Calculated properties

r2SCAN meta-GGA predicts that Ta3Co3C [Fd-3m, cubic] (remark: has imaginary modes; without LO-TO splitting) has a highest optical phonon frequency at Γ of 720 1/cm.

AM05 gives NaCl-type LiI (remark: without LO-TO splitting) a highest optical phonon frequency at Γ of 134 1/cm. In the lab, LiI (Fm-3m) shows a highest zone-centre phonon of 144 cm⁻¹ (film, far-infrared transmission).